crystal & symmetry & case & functional & remark & result & experimental value \\
\hline
β-copper(I) chloride & - & - & DFT-PBE & - & calculated band gap 0.68 eV & CuCl (F-43m): band gap = 3.4 eV (direct) \\
orthorhombic La$_{4}$CuFeO$_{8}$ & Cmmm & - & PBE+U & - & largest spin moment on one atom 4.140 μB & - \\
NbWO4 & Cmmm & at 4 GPa & DFT-PBEsol & - & calculated band gap 0.00 eV & - \\
monoclinic ordered W$_{0.75}$Mo$_{0.25}$O$_{3}$ & Cm & -2.4% [100] uniaxial strain & DFT-r2SCAN & doubtful & mean electron effective mass 0.39 electron masses & - \\
hexagonal Pd$_{3}$Ni$_{3}$GeSi$_{2}$ & P-6 & - & DFT-PBE & doubtful: it includes the strain energy of another functional's geometry & formation energy -0.56 eV per atom & - \\
Li2GeWO6 & R-3 & +1.2% biaxial strain in the (10-10) plane & HSE06@PBE & - & calculated smallest direct gap 4.574 eV & - \\
rhombohedral Hf$_{2}$Zr$_{2}$CN$_{3}$ & R-3m & +3% equibiaxial strain in (0001) & PET-OMat-S (machine-learned potential) & - & volume 12.6 Å³ per atom & - \\
tetragonal KHF$_{2}$ (potassium bifluoride) & I4/mcm & +0.75% [100] uniaxial strain & DFT (LDA) & - & static dielectric constant 5.2 & - \\
spinel silicon nitride & - & - & DFT-PBE & - & energy relative to the P31c structure 109.8 meV/atom & - \\
ZrO2 & P42/nmc & -0.75% uniaxial strain along [110] & DFT-PBEsol & - & mean transverse strain 0.162 % & - \\
CeFeCoGe2 & I-4m2 & +2% biaxial strain in the (001) plane & revPBE & - & calculated band gap 0.00 eV & - \\
monoclinic ScAl$_{3}$O$_{6}$ & Cm & - & PW91 & - & calculated smallest direct gap 4.320 eV & - \\
hexagonal barium titanium sulfide & P6$_{3}$/mmc & at 1.5 GPa & SevenNet-0 (machine-learned potential) & - & volume 22.8 Å³ per atom & BaTiS3 (P63/mmc) at ambient pressure: volume = 22.92 Å³/atom (diffraction) \\
rhombohedral Pb$_{3}$NiTe$_{4}$ & R3m & - & rev-vdW-DF2 & - & volume 31.1 Å³ per atom & - \\
tetragonal RbHf$_{2}$PCl$_{6}$ & P4/mmm & - & DFT (LDA) & doubtful: it includes the strain energy of another functional's geometry & formation energy -1.14 eV per atom & - \\
monoclinic GeO$_{2}$ (germanium dioxide) & C2/c & under biaxial strain of +1% in the (001) plane, other dimensions fixed & DFT-PBEsol & - & energy relative to the unstrained cell 0.368 meV/atom; mean in-plane stress, positive in tension 0.749 GPa & - \\